Computed values

Task: estimate the WC result for a (100)-oriented surface of Nb6NiCu (I4/mmm) (11.6 Å thick layer).
Answer: electronic DOS in a window of about ±0.2 eV centered on the Fermi energy 1.136 states/eV per atom

Q: What does optB88-vdW give for Ba2MgF6 (P-3m1)?
A: The theoretical maximum bandgap in the neighbourhood of the Fermi energy is 7.569 eV and the theoretical HOMO-LUMO gap is 7.569 eV.

Task: estimate the vdW-DF3-opt1 result for CaNiCuSi2 (I-4m2).
Answer: electronic DOS in a window of about ±0.4 eV centered on the Fermi energy 0.479 states/eV per atom

Q: What does r²SCAN give for CrRh4CuGa2 (P4/mmm)?
A: The electronic DOS in a window of about ±0.4 eV centered on the Fermi energy is 0.514 states/eV per atom and the largest on-site spin moment is 2.703 Bohr magnetons.

Q: What does PBEsol give for a sheet of BiSb3Se4Te2?
A: The ionization energy is 5.54 eV.

Q: What does HISS+SOC give for a (100)-oriented surface of InGa2P3 (C2) (5.9 Å thick layer)?
A: The ionization energy is 5.92 eV.

Measurements on Ga2Te5 (I4/m) find a smallest direct gap of 1.36 eV (film, optical absorption corrected for scattering).
Q: What does HSE06 give for Ga2Te5 (I4/m)?
A: The theoretical maximum bandgap in the neighbourhood of the Fermi energy is 1.629 eV and the theoretical HOMO-LUMO gap is 1.629 eV.

Q: What does PBEsol give for the Pt_Au^{0} defect in Pt4PdAu (P4/mmm) (simulation box of 24 atoms)?
A: The electronic DOS in a window of about ±0.4 eV centered on the Fermi energy is 1.380 states/eV per atom.

Task: estimate the PBEsol result for the V_Al^{0} defect (next to 9 Al, 2 La and 1 Rh) in LaRhAl11 (P-1) (simulation box of 26 atoms).
Answer: electronic DOS in a window of about ±0.4 eV centered on the Fermi energy 0.417 states/eV per atom

Q: What does r²SCAN give for K2Cu2SiC3 (I4mm)?
A: The ΔH_f is 0.42 eV/atom.

Q: What does r²SCAN give for a (110)-oriented surface of Fe4CoSi (P4/mmm) (7.9 Å thick layer)?
A: The electronic DOS in a window of about ±0.2 eV centered on the Fermi energy is 0.573 states/eV per atom, the electron spin polarization in an energy window around E_F is -33.05 % and the largest on-site spin moment is 3.026 Bohr magnetons.

Q: What does GAM give for a (11-20)-oriented surface of RbCaCO3F (P-6m2) (5.1 Å thick layer)?
A: The electron affinity (EA) is 1.53 eV.

Task: estimate the PBEsol result for a neutral Mg vacancy (next to 4 In and 4 Mg) in Ca3Mg3In8 (C2/m) (28-atom cell, from the pure elements).
Answer: formation energy E_f 0.68 eV

Q: What does PBEsol give for ZrRhGa (P-62m)?
A: The ΔH_f is -0.86 eV/atom.

Task: estimate the r²SCAN result for CrFe4Ir4 (I4/mmm) (remark: doubtful).
Answer: stiffness matrix element C13 170.8 GPa, stiffness matrix element C33 290.9 GPa, stiffness matrix element C44 136.2 GPa, largest on-site spin moment 3.095 Bohr magnetons, Poisson's ratio ν_H in the Hill approximation 0.318 and speed of sound (longitudinal, polycrystalline) 4.887 km/s

Q: What does HSE06 give for the Nb_V defect in MgVO3 (Cmcm) (1 out of 8) (remark: doubtful: it includes the strain energy of another functional's geometry)?
A: The ΔE_sub is 0.73 eV.

Task: estimate the r2SCAN+SOC result for a (11-20)-oriented surface of LaPtPdIn (R3m) (4.6 Å thick layer).
Answer: theoretical band gap 0.00 eV

Task: estimate the r²SCAN result for the Co_Si^{0} defect (next to 5 Co, 2 Fe and 6 Si) in FeCo3Si4 (R3) (simulation box of 32 atoms).
Answer: electronic DOS in a window of about ±0.4 eV centered on the Fermi energy 0.400 states/eV per atom, electron spin polarization in an energy window around E_F -35.59 %, M_tot per cell 11.62 Bohr magnetons and largest on-site spin moment 1.819 Bohr magnetons

Q: What does OFR2 give for MgGaAs (C2) (remark: doubtful: the gap is so narrow that the bands may be crossed or inverted)?
A: The theoretical band gap is 0.14 eV.

Q: What does r²SCAN give for a (11-20)-oriented surface of Co3AgCu2 (P3m1) (5.1 Å thick layer)?
A: The net spin moment is 0.97 μB/atom.

Task: estimate the MACE-MPA-0 (machine-learned potential) result for ScAl5N6 (P31m).
Answer: wavenumber of the lowest-lying optical phonon at the Brillouin zone centre (negative if imaginary) 204.5 cm^-1

Q: What does r2SCAN+D4 give for Si substituting for P (10-fold site) in Cs3RbCu2P2 (Pm) (1 in 8)?
A: The ΔE_sub is 2.09 eV.

Task: estimate the MS0 result for TaW2N3 (P3m1).
Answer: electronic DOS in a window of about ±0.4 eV centered on the Fermi energy 0.596 states/eV per atom

Q: What does r2SCANh give for the V_O^{0} defect (site 1 of 2) in KNaWO2F4 (P4/nmm) (simulation box of 36 atoms)?
A: The theoretical HOMO-LUMO gap is 0.000 eV.

Task: estimate the LDA result for a (010)-oriented surface of HfPt3Pd4 (Immm) (9.9 Å thick layer) (remark: doubtful: it includes the strain energy of another functional's geometry).
Answer: surface formation energy 2.51 J/m²

Task: estimate the AM05 result for a (11-20)-oriented surface of MgCuP (P63mc) (11.8 Å thick layer).
Answer: electron affinity (EA) 2.89 eV

Q: What does PET-OMat-S (machine-learned potential) give for Rb substituting for Ba in BaMgSiS4 (P21/m) (1 in 4)?
A: The ΔE_sub is 2.44 eV.

Task: estimate the r2SCAN+D3(BJ) result for C substituting for O (next to 1 Ta) in Ba4CaTa3O12 (Im-3m) (8.33% C).
Answer: electronic DOS in a window of about ±0.4 eV centered on the Fermi energy 0.273 states/eV per atom

Q: What does SCAN+rVV10 give for a neutral B interstitial in Sb3Te2S (P-3m1) (48-atom cell, from the pure elements) (remark: doubtful: it includes the strain energy of another functional's geometry)?
A: The formation energy E_f is 2.36 eV.

Q: What does MEAM (force field) give for a (11-20)-oriented surface of CoPd (P-6m2) (6.6 Å thick layer)?
A: The surface formation energy is 1.93 J/m².

Q: What does rev-vdW-DF2 give for the V_Sr^{0} defect in SrMoNiP2 (I-4m2) (25-atom simulation cell, with respect to the elemental phases) (remark: doubtful: it includes the strain energy of another functional's geometry)?
A: The formation energy E_f is 2.97 eV.

Q: What does r²SCAN give for the Zn_Al defect in AlBP2 (Pmn21) (1 out of 8) (remark: doubtful)?
A: The M_tot per cell is 0.259 Bohr magnetons and the largest on-site spin moment is 0.023 Bohr magnetons.